KUO2(SO4)(OH)·H2O (P21/c): calculated and measured properties

### Volume
| source | value | notes |
|---|---|---|
| measured | 12.30 Å³/atom | 293 K, diffraction |
| r2SCAN meta-GGA | 12.34 Å³/atom | calculated |